Simulation summary

Calculations on Bi2OS2 (space group No. 129) (at 2 GPa) with rev-vdW-DF2 yield a volume of 21.3 Å³ per atom.
With BEEF-vdW, we obtain for TiTaNiSi3 (space group No. 38) a volume of 14.2 Å³ per atom.
Calculations on body-centered cubic Zr with PET-MAD-S 1.6 (machine-learned potential) yield a volume of 23.2 Å³ per atom. Experiment gives it a volume of 23.72 Å³/atom (diffraction).
Calculations on C14H10 (space group No. 4) (at 2 GPa) with r²SCAN+D3(BJ) yield a lattice constant a of 7.945 Å, a lattice constant b of 5.669 Å, a lattice constant c of 8.980 Å, a density of 1.471 g/cm³, a mean distance to the nearest neighbour of 1.135 Å and a shortest distance from H to its first shell of neighbours of 1.078 Å. Experiment gives C14H10 (P21) a = 8.458, b = 6.164, c = 9.482 Å (synchrotron powder X-ray diffraction, on the paper's own axes).
With rVV10, we obtain for La4PdCuZn2 (space group P-6m2) (remark: doubtful) a lattice constant c of 12.37 Å.
Calculations on Sr3AsClBr2 (space group No. 123) with PBEsol yield a formation energy of -1.99 eV per atom.
Calculations on Mn3Si (space group P63/mmc) with MACE-MPA-0 (machine-learned potential) (remark: not the ground state) yield a volume of 11.0 Å³ per atom. Measurements on Mn3Si (Fm-3m) find a volume of 11.67 Å³/atom (diffraction).
With r²SCAN+D3(BJ), we obtain for C2H5N11O2 (space group No. 2) (at 4.5 GPa) a volume of 8.6 Å³ per atom. Experimentally, C2H5N11O2 (P-1) at ambient pressure has a volume of 10.44 Å³/atom (153 K, diffraction).
With r2SCAN, we obtain for In2Al4As3P3 (space group No. 156) a hole mass (harmonic mean over directions) of 0.296 m_e.
Calculations on Nb5In2Sn (space group No. 139) with OFR2 yield a density of states within about 0.2 eV of the Fermi level of 0.481 states/eV per atom.
Calculations on Ti2PtAl3 (space group No. 166) with HSE06 yield a volume of 15.5 Å³ per atom.
Calculations on ZnP2 (space group Pna21) (at 20 GPa) with PBEsol yield a hole mass (harmonic mean over directions) of 0.338 m_e. As measured, ZnP2 (P21/c) at ambient pressure has a hole mass of 4.27 m_e (along a, exciton reflectivity and transmission spectra).
Calculations on CoPtPd6Si8 (space group Pm) with MACE-MPA-0 (machine-learned potential) yield a shear modulus (Hill average) of 64.37 GPa, a Young's modulus (Hill average) of 169.9 GPa, a Poisson's ratio (Hill average) of 0.320, a longitudinal speed of sound in a polycrystal of 5.492 km/s, a transverse speed of sound in a polycrystal of 2.826 km/s and an elastic Debye temperature of 387.4 K.
With PET-MAD-S 1.6+D3(BJ) (machine-learned potential), we obtain for Si2HCl5 (space group No. 14) a lowest optical phonon at the zone centre (negative if imaginary) of 21.64 cm⁻¹.
With OFR2, we obtain for MgPd5Al4 (space group No. 123) (-2% biaxial strain in the (100) plane) a volume of 14.2 Å³ per atom.
Calculations on NiSiP2 (space group P-4m2) (-0.5% biaxial strain in the (001) plane) with PBEsol yield a volume of 16.4 Å³ per atom.
Calculations on Zr6RuGa2 (space group P-62m) with HSE06 yield a calculated band gap of 0.00 eV.
Calculations on TiSeSN3Cl2 (space group P-1) with rev-vdW-DF2 yield a volume of 19.4 Å³ per atom.
With PBEsol, we obtain for Cs3KRb2Te6 (space group No. 44) a hole mass (harmonic mean over directions) of 1.190 m_e.
With PET-OMat-S (machine-learned potential), we obtain for Ti2WAl2 (space group C2/m) a lowest optical phonon at the zone centre (negative if imaginary) of 127.7 cm⁻¹.
With PBEsol, we obtain for Pb2IrBiO6 (space group No. 148) (remark: without LO-TO splitting) a highest zone-center phonon frequency of 631 cm⁻¹.
Calculations on CH4N2Se (space group No. 26) (+5.4% shear strain between [100] and [001]) with PET-OMat-S+D3(BJ) (machine-learned potential) yield an energy relative to the unstrained cell of 0.080 meV/atom and a shear stress of -0.026 GPa.
Calculations on Ge2BiSbS6 (space group No. 8) with PBEsol yield a hole mass (harmonic mean over directions) of 0.370 m_e.
Calculations on Mn3Pt2Pd5 (space group No. 123) with PBEsol yield a volume of 14.4 Å³ per atom.
With LDA, we obtain for NaBrF2 (space group No. 166) (-2.4% biaxial strain in the (0001) plane) a calculated smallest direct gap of 1.229 eV.
Calculations on Ti4Ru3Cu (space group No. 47) with BEEF-vdW yield a density of states within about 0.4 eV of the Fermi level of 0.631 states/eV per atom.
With r²SCANh, we obtain for Ga3AlPAs3 (space group Pmm2) (-3% uniaxial strain along [100]) a calculated smallest direct gap of 1.820 eV.
With r2SCAN, we obtain for ordered In0.75Al0.25As (space group No. 166) a formation energy of -0.17 eV per atom.
With GW (G0W0@r²SCAN), we obtain for C4H12I4N2 (space group No. 2) (at 9 GPa) a calculated band gap of 3.06 eV.
With LDA, we obtain for SiTe (space group No. 36) (remark: doubtful: the gap is so narrow that the bands may be inverted) a mean electron effective mass of 0.19 electron masses.
Calculations on Zr4Pd3Au (space group No. 6) with MACE-MPA-0 (machine-learned potential) (remark: without LO-TO splitting) yield a highest zone-center phonon frequency of 163 cm⁻¹.
Calculations on Ca2PdAu3In2 (space group P3m1) (+2% biaxial strain in the (0001) plane, other dimensions held) with r2SCAN yield a density of states within about 0.2 eV of the Fermi level of 0.457 states/eV per atom and a mean in-plane stress, positive in tension of 3.495 GPa.